First-principles data

formula & symmetry & system & method & calculated E_gap [eV] & experiment \\
\hline
tetragonal ScHfIr2 intermetallic & #139 & (100) face, 6.6 Å film & optB88-vdW & 0.00 & - \\
Au3Ag2Zn2 & C2/m & (001) surface, 6.3 Å film & HISS & 0.00 & - \\
SrZrSe3 & Pnma & - & DFT-r2SCAN & 0.48 & - \\
tetragonal Nb4Mo intermetallic & #87 & (110) face, 15.4 Å film & DFT-PBEsol & 0.00 & - \\
orthorhombic Zr2Ag2In3Sn intermetallic & #69 & - & DFT-HSE06 & 0.00 & - \\
tetragonal YPtAg2 intermetallic & #139 & - & DFT-r2SCAN & 0.00 & - \\
WMo3P6SbAs & Cm & - & DFT-r2SCAN & 0.00 & - \\
stannite HgCu2GeS4 & #121 & - & DFT-HSE06 & 1.10 & HgCu2GeS4 (high-temperature orthorhombic, Pmn21): band gap 1.6 eV \\
Hf5S6Se4 & C2/m & sheet, 2 layers & HISS & 1.99 & bulk HfS1.2Se0.8 (alloy, CdI2-type layered hexagonal, P-3m1): band gap 1.66 eV (300 K, optical absorption) \\
scheelite-type RuKO4 (100) surface & - & 8.5 Å film & DFT-r2SCAN & 0.00 & - \\
Sn4PtS3Se7 & Cm & sheet, 1 layer & DFT-HSE06 & 1.68 & - \\
orthorhombic HfCoSi3 (hafnium cobalt silicide) & #65 & (100) face, 5.7 Å film & DFT-r2SCAN & 0.00 & - \\